According to r2SCAN+rVV10, tetragonal AgInS2 (silver indium disulfide) [P-4m2] has a mean atomic volume of 24.2 Å³/atom. Experiment gives AgInS2 (R-3m) a volume of 19.76 Å³/atom (diffraction).